DFT results

formula & symmetry & case & theory & computed band gap [eV] & experiment \\
\hline
ZnTeO4 & P2/c & - & HSE06@PBE & 2.32 & - \\
ZnGeN2 & P21/c & +2% uniaxial strain along [100] & HSE06@PBE & 2.72 & unstrained ZnGeN2 (Pna21): band gap 3.3 eV (approximate value) \\
indium(III) arsenide & #186 & on the lattice of InSb & HSE03 & 0.00 & unstrained InAs (F-43m): band gap 0.41 eV (0 K, zero-temperature Varshni value quoted from the literature) \\
strontium titanium oxide & #160 & on the lattice of BaTiO3 & hybrid DFT (HSE06) & 3.84 & unstrained SrTiO3 (cubic perovskite, Pm-3m): band gap 3.25 eV \\
Ca2H3NO6 & #189 & - & HSE06@PBE & 4.91 & - \\
rock-salt ScN & Fm-3m & +1.5% uniaxial strain along [001] & WC & 0.00 & unstrained ScN (Fm-3m): band gap 0.9 eV \\
Mg2GeSnO6 & #9 & +1.5% biaxial strain in the (100) plane, other dimensions held & r2SCAN+D3(BJ) & 2.65 & - \\
c-zirconium oxide & - & at 9 GPa & PBE0 & 5.91 & ZrO2 (cubic fluorite, Fm-3m) at ambient pressure: band gap 5.8 eV (indirect) \\